Simulation summary

orthorhombic ordered Hg0.5Cd0.5Te in Pmc2_1, orthorhombic by r²SCAN => density 6.662 g cm⁻³, average nearest-neighbor distance 2.839 Å, a-axis lattice constant 4.641 Å, b lattice parameter 8.020 Å, lattice constant c 7.610 Å, average distance from the Hg site to its 4 nearest neighbors 2.848 Å
In4PAs2Sb in P-42m by r²SCAN => density 5.382 g cm⁻³, average nearest-neighbor distance 2.637 Å, a-axis lattice constant 6.176 Å, lattice constant c 6.162 Å, average distance from the In site to its 4 nearest neighbors 2.674 Å
antiperovskite Ba3SnO in Pm-3m by r²SCAN => density 5.548 g cm⁻³, average nearest-neighbor distance 2.961 Å, a-axis lattice constant 5.470 Å, average distance from the Ba site to its 2 nearest neighbors 2.735 Å [lab value: a = 5.444 Å (single crystal, 295 K, single-crystal XRD)]
monoclinic AgZn2AlSO3 in Cm, monoclinic by r²SCAN => density 5.192 g cm⁻³, average nearest-neighbor distance 1.952 Å, a-axis lattice constant 7.035 Å, b lattice parameter 7.215 Å, lattice constant c 5.385 Å, β (conventional cell) 126.0 °
triclinic Al2Sn4O11 in P-1, triclinic by rVV10 => density 5.279 g cm⁻³, average nearest-neighbor distance 1.952 Å, a-axis lattice constant 4.087 Å, b lattice parameter 5.603 Å, lattice constant c 10.58 Å, mean separation ⟨d⟩ between tin and its 4 closest neighbors 2.084 Å
tetragonal ordered TiSi0.25Ge0.75Te in I-42m, tetragonal by GGA-PBEsol => density 6.979 g cm⁻³, average nearest-neighbor distance 2.694 Å, a-axis lattice constant 5.175 Å, lattice constant c 16.84 Å, mean separation ⟨d⟩ between germanium and its 8 closest neighbors 2.652 Å, mean separation ⟨d⟩ between silicon and its 8 closest neighbors 2.642 Å
hexagonal MoTaSe4 in P-6m2, hexagonal by r2SCAN+D3(BJ) => density 7.702 g cm⁻³, average nearest-neighbor distance 2.558 Å, a-axis lattice constant 3.377 Å, lattice constant c 12.94 Å, average distance from the Ta site to its 6 nearest neighbors 2.575 Å
monoclinic La2SeSO6Cl2 in Pm, monoclinic by r²SCAN => density 3.321 g cm⁻³, average nearest-neighbor distance 1.942 Å, a-axis lattice constant 5.683 Å, b lattice parameter 7.295 Å, lattice constant c 6.715 Å, β (conventional cell) 93.72 °